r2SCAN+D3 predicts that Cr3C2 in Pnma has a bulk modulus B of 245 GPa. As measured, Cr3C2 (Pnma) has a bulk modulus of 292 GPa (powder, synchrotron XRD in a diamond anvil cell to 44.5 GPa).
revPBE predicts that Ba4Ru3O10 in Cmce has a unit-cell edge length a of 5.858 Å, a cell length b of 13.395 Å and a c-axis lattice parameter of 13.386 Å. As measured, it has a = 5.782, b = 13.279, c = 13.088 Å (300 K, neutron powder diffraction, on the paper's own axes).
r2SCAN+U gives Tb3Fe5O12 in Ia-3d an orientation-averaged shear modulus G of 77.4 GPa, a tensile modulus (isotropic) of 201 GPa, a ν (polycrystalline) of 0.300, a C11 of 274 GPa, a C12 of 115 GPa and a C13 of 115 GPa.
r²SCAN predicts that rock-salt cobalt(II) oxide in Fm-3m, no. 225 has a cell volume per atom of 9.5 Å³ per atom. Experimentally, it has a volume of 9.65 Å³/atom (diffraction).
B3LYP predicts that nickel phosphorus trisulfide (NiPS3) in C2/m, no. 12 (remark: it relaxed far from the starting structure) has a calculated lowest direct bandgap of 3.19 eV. Experiment gives NiPS3 (C2/m) a band gap of 1.6 eV (monoclinic, approximate).
LAK predicts that CaZn2N2 in P-3m1, no. 164 has a cell volume per atom of 12.7 Å³ per atom.
BLYP predicts that xenotime yttrium phosphate in I41/amd, no. 141 has a cell volume per atom of 12.6 Å³ per atom. As measured, YPO4 (I41/amd) has a volume of 11.90 Å³/atom (diffraction).
r2SCAN+D3 gives CdI2-type manganese iodide (remark: D3 may have made this false) a cell volume per atom of 33.5 Å³ per atom.
B3LYP gives BaNd2Ti3O10 in P21/m, no. 11 (remark: it relaxed far from the starting structure) a cell volume per atom of 13.5 Å³ per atom. Measurements on it find a volume of 12.99 Å³/atom (diffraction).
HSEsol predicts that eta-TiNi3 in P63/mmc, no. 194 has a bulk modulus B of 232 GPa.
QSGW gives ilmenite sodium bismuthate (r²SCAN-relaxed geometry) a calculated lowest direct bandgap of 4.34 eV.
vdW-DF2 predicts that chalcopyrite copper aluminum disulfide in I-42d, no. 122 has a calculated band gap of 1.40 eV. Experiment gives it a band gap of 3.5 eV (optical absorption and thermoreflectance).
HSE06 gives Sr2ZnSn2OS6 in P-421m, no. 113 a calculated lowest direct bandgap of 3.26 eV. Experiment gives it a band gap of 3.52 eV (tetragonal).
vdW-DF-cx predicts that zirconium trichloride (ZrCl3) in P63/mcm, no. 193 has a heat of formation of -1.93 eV/atom. Experimentally, ZrCl3 (trigonal, P-3m1) has a formation enthalpy of -714.2 kJ/mol (298 K).
B3LYP predicts that CsPbI2Br in Pnma, no. 62 has a unit-cell edge length a of 9.241 Å, a cell length b of 11.974 Å and a c-axis lattice parameter of 8.915 Å.
revPBE+D3 gives CTGS (CTGS) a heat of formation of -2.63 eV/atom.